First-principles data

| crystal | space group | system | functional | remark | result | lab value |
|---|---|---|---|---|---|---|
| CaFeNiSi2 | I-4m2, tetragonal | - | HSE06 | - | mean atomic volume 14.9 Å³/atom | - |
| CaK2I4 | C2/m, monoclinic | - | GW (G0W0 from r2SCAN) | - | calculated minimum direct band gap 6.245 eV | - |
| Na2BaSrB2O6 | Cm, monoclinic | (100) plane strained biaxially by +1% | HSE06 | - | effective mass of electrons 0.51 m₀ | - |
| Pd2ZrPb3 | Fmm2 | - | PBEsol | - | mean atomic volume 21.8 Å³/atom | - |
| Cd3Pb2Se4Te | R3m, rhombohedral | - | HISS+SOC | - | calculated band gap Eg 0.56 eV | - |
| PbHg3S4 | P-43m, cubic | - | HSE06 | - | calculated band gap Eg 1.19 eV | - |
| Au2NbSe | R-3m, rhombohedral | - | HISS | - | electronic density of states near the Fermi level (within about 0.2 eV) 0.395 states/eV per atom; average band velocity magnitude at EF 4.597 10⁵ m/s | - |
| Mg2HgZnTe4 | R3m, rhombohedral | - | HLE17 | - | hole conductivity effective mass (directional harmonic mean) 0.313 m₀ | - |
| FePt2Zn | P4/mmm, tetragonal | - | PBEsol | doubtful | magnetocrystalline anisotropy K per atom (K > 0 for an easy axis) 0.070 meV per atom; E_MCA/V (easy axis positive) 0.819 MJ/m³; orbital moment of the most magnetic element 0.066 μB | - |
| YSn3N4 | P63/mmc, hexagonal | - | PBEsol | - | lowest Γ-point phonon frequency excluding acoustic modes (imaginary reported as negative) -53.81 cm⁻¹ | - |
| C10Br22 | P-1, triclinic | (100) plane strained biaxially by -0.8% | HSEsol | - | calculated band gap Eg 0.00 eV | - |
| Ti4O5 | I4/m, tetragonal | (001) plane strained biaxially by -1% | PBEsol+DMFT | - | calculated band gap Eg 0.00 eV | - |
| Pb2HgO2Cl2 | C2/m, monoclinic | - | HSE06+BSE | - | spectral reflectance at 589 nm 18.82 %; refractive index at 589 nm 2.533 | - |
| Co3Pd5 | P4/mmm, tetragonal | - | EAM (force field) | - | polycrystalline shear modulus in the Voigt-Reuss-Hill approximation 61.90 GPa; Young's modulus (Voigt–Reuss–Hill average) 168.1 GPa; elastic constant C11 295.6 GPa; elastic constant C12 123.1 GPa; elastic constant C13 174.9 GPa; elastic constant C33 235.0 GPa | - |
| PtO | Fm-3m, cubic | - | PBEsol | - | electronic density of states near the Fermi level (within about 0.2 eV) 0.567 states/eV per atom; average band velocity magnitude at EF 7.952 10⁵ m/s; energy difference ΔE with respect to the P42/m phase 747.5 meV per atom | - |
| Mg2MnN3 | P-1, triclinic | uniaxially strained by -1% along [001] | HSE06 | doubtful: the step to a band edge, which was taken from another method's bands, may not hold here | calculated minimum direct band gap 2.078 eV | - |
| AuZn2Ge | P4/mmm, tetragonal | - | PBEsol+D3(BJ) | - | E_form -0.01 eV atom⁻¹ | - |
| LiMgLa2Ir2Si4 | C222, orthorhombic | - | r2SCAN+rVV10 | - | electronic density of states near the Fermi level (within about 0.2 eV) 0.561 states/eV per atom | - |
| alpha-Co | P63/mmc, hexagonal | - | WC | - | magnetization M 1.55 μB/atom | saturation moment per atom 1.715 μB (single crystal, Magnetic balance from -183 degC up) |
| NaNbS2 | P-6m2, hexagonal | - | B1WC | - | calculated minimum direct band gap 2.108 eV | - |
| Rb3RhH6 | Fm-3m | at 3 GPa | HSEsol | - | calculated band gap Eg 4.70 eV | - |
| Zr2S2TeSe | Pmc21, orthorhombic | - | r2SCAN+D3(BJ) | - | crystallographic density Dx 4.795 g/cm^3; mean NN distance 2.631 Å; lattice constant a 3.777 Å; unit-cell edge length b 6.520 Å; lattice parameter c 12.74 Å; average distance from the Zr site to its 6 nearest neighbors 2.681 Å | - |
| Mo4SSe3Te4 | Cm, monoclinic | under 4 GPa pressure | PBE0@PBE | - | calculated minimum direct band gap 2.041 eV | - |
| SrPbH6 | R-3 | - | r2SCAN | - | mean atomic volume 11.9 Å³/atom | - |